Compound  Space group  System  Method  Result  observed
YBO3  Pnma, #62  -  HSE  calculated band gap 5.80 eV  -
ReB2-type RuB2  P6_3/mmc, #194  uniaxial [0001] strain of +2%, laterally clamped  DFT-LDA  calculated band gap 0.00 eV  unstrained RuB2 (orthorhombic layered, puckered boron honeycomb, Pmmn): band gap = 0 eV (metallic, no gap)
BaZnCd intermetallic  C2/m, #12  -  PET-OMat-S (machine-learned potential)  bulk modulus 25 GPa  -
ScY2N3 (scandium yttrium nitride)  Immm, #71  -  r²SCAN  direction-averaged hole mass mh (harmonic mean) 0.380 m_0  -